DFT results

We ran DFT-PBE on Rb3Fe4Ge16 (I4/mmm) and found that its net moment is 0.16 μB per atom.
We ran DFT-PBEsol on Zr3Al3C5 (P63/mmc) and found that its lattice constant a is 3.335 Å, its lattice constant c is 27.47 Å, its density is 5.205 g/cm³, its mean distance to the nearest neighbour is 2.137 Å, its shortest distance from C to its first shell of neighbours is 1.925 Å and its longest distance from C to its first shell of neighbours is 2.362 Å. In the lab, it shows a = 3.347, c = 27.642 Å (powder, X-ray diffraction) and a density of 5.02 g/cm³ (ceramic).